Simulation summary

Task: estimate the DFT-PBEsol result for CuPt-ordered In0.5Al0.5P [#160] (at 1 GPa).
Answer: calculated direct gap Eg,dir 1.617 eV
When In0.5Al0.5P (zincblende random alloy, F-43m) is measured, the smallest direct gap is 2.6 eV (film, low-temperature optical absorption).

Task: estimate the DFT-PBE result for ZrSnS4 [#7].
Answer: V/N 21.6 Å³ per atom

Task: estimate the DFT-PBE result for Ge3SSe2 [#139].
Answer: bulk elastic modulus 59 GPa

Task: estimate the DFT-PBE result for titanium(IV) oxide-B (remark: without LO-TO splitting).
Answer: ω_max(Γ) 815 cm^-1
As measured, TiO2 (C2/m) has a highest zone-centre phonon of 857 cm⁻¹ (nanostructure, Raman spectroscopy).

Task: estimate the PW91 result for PdPtGe [#38] (remark: doubtful: it includes the strain energy of another functional's geometry).
Answer: heat of formation -0.38 eV atom⁻¹

Task: estimate the PET-OMat-S (machine-learned potential) result for NiCr3C4 [Pmmm].
Answer: Hill-averaged shear modulus GH 117.4 GPa, Young's modulus E in the Hill approximation 309.5 GPa, polycrystalline Poisson's ratio ν (Hill average) 0.318, longitudinal wave velocity of the polycrystalline aggregate 8.251 km/s, S-wave velocity of the polycrystalline material 4.262 km/s and θD from the mean sound velocity 697.9 K

Task: estimate the DFT (LDA) result for ScVCd [#107].
Answer: DOS near EF (about ±0.2 eV) 0.770 states/eV per atom and avg. Fermi velocity vF 2.573 10⁵ m/s

Task: estimate the PBE+D3(BJ) result for 3R-MoSSe.
Answer: V/N 18.3 Å³ per atom

Task: estimate the MACE-MPA-0 (machine-learned potential) result for lanthanum sesquioxide (La2O3) [#191] (initialized in the P321 phase).
Answer: total-energy difference E − E_P-3m1 239.0 meV/atom

Task: estimate the DFT-PBE result for tantalum monoarsenide (TaAs) [#189].
Answer: elastic modulus C33 237.9 GPa, elastic modulus C44 63.65 GPa, polycrystalline Poisson's ratio ν (Hill average) 0.363, longitudinal wave velocity of the polycrystalline aggregate 4.278 km/s, S-wave velocity of the polycrystalline material 1.983 km/s and θD from the mean sound velocity 243.8 K

Q: What does revPBE give for NiAl2 [#11] ([100], [010] shear strain component = +1.12%)?
A: The DOS near EF (about ±0.2 eV) is 0.471 states/eV per atom, the E_strained − E_unstrained is 0.173 meV/atom and the shear stress is 0.360 GPa.

Task: estimate the DFT-r2SCAN result for HfGeSi2O8 [#47] (at 5 GPa).
Answer: electron band mass 0.53 mₑ

Q: What does revPBE give for Cd2MnO4 [#69] (at 7.5 GPa)?
A: The maximum local spin moment is 2.186 μB.

Q: What does DFT (LDA) give for stannous telluride (SnTe) [#225] (at the lattice parameters of GeTe)?
A: The Hill-averaged shear modulus GH is 32.72 GPa, the Young's modulus E in the Hill approximation is 88.42 GPa, the elastic modulus C11 is 266.1 GPa, the elastic modulus C12 is 15.57 GPa, the elastic modulus C44 is 6.95 GPa and the polycrystalline Poisson's ratio ν (Hill average) is 0.351.
In the lab, unstrained SnTe (Fm-3m) shows a shear modulus of 20.8 GPa (isotropic average of measured elastic constants), a Young's modulus of 51.2 GPa (ultrasonic pulse echo), a C11 of 109.3 GPa (298 K), a C12 of 7.5 GPa (298 K), a C44 of 11.72 GPa (298 K) and a Poisson's ratio of 0.3 (ultrasonic pulse echo).

Task: estimate the DFT-PBEsol result for Si2GeO6 [#5] (+2.25% biaxial strain in (001), no Poisson relaxation) (remark: doubtful).
Answer: d_min(Ge–first shell) 1.759 Å and longest Ge bond length in the first coordination shell 1.760 Å

Task: estimate the rSCAN result for tetragonal NbRu (at 3 GPa).
Answer: DOS near EF (about ±0.2 eV) 1.104 states/eV per atom and avg. Fermi velocity vF 4.867 10⁵ m/s